Compound  Symmetry  System  Method  Remark  Result  experimental value
hexagonal zirconium iron phosphide (Zr2Fe12P7)  P-6, #174  (10-10) surface  PET-MAD, on structures that it relaxed and DFT didn't  on the Fe2P side of (10−10), with the saddle 1.02 eV below the gas  dissociative adsorption barrier of gas-phase H2 (MLIP, on MLIP-relaxed structures) 0.00 eV  -
orthorhombic bismuth magnesium oxide (Bi2MgO5)  Pbca, #61  -  r2SCAN meta-GGA  -  E_f -1.54 eV per atom  -
tetragonal tantalum zinc boride (Ta4ZnB)  P4/mcc, #124  (001) surface  r2SCAN meta-GGA  -  surface energy 2.80 J/m²  -
CuTaS3  Pnma  -  HSE06+D3  -  calculated smallest direct gap 1.16 eV; bandgap calculated with spin–orbit coupling (SOC) 1.13 eV; ρ_calc 6.05 g/cm³; signed distance to the hull of all other phases (positive above) 18 meV/atom  optical gap 1.0 eV (roughly, at an unstated temperature, by diffuse reflectance, on a powder), band gap 1.24 eV (photoluminescence)
Gd2W4O15  P-1  -  r2SCAN meta-GGA  the magnetic order is undecided  largest atomic magnetic moment 6.88 μB; saturation magnetisation μ_0M_s 0.00 T; energy gain of the FM state over the most stable alternative spin configuration 0.0 meV per magnetic atom  -
hexagonal iridium silicide (Ir3Si2)  P-6m2, #187  -  r2SCAN meta-GGA  -  mean atomic volume 15.0 Å^3/atom  -
alpha-aluminium arsenate  -  -  r2SCAN0  -  mean atomic volume 13.7 Å^3/atom  volume 13.63 Å³/atom (293 K, diffraction)
orthorhombic scandium tungsten oxide (Sc2WO6)  Pbcn, #60  -  r2SCAN meta-GGA  -  E_f -3.21 eV per atom  -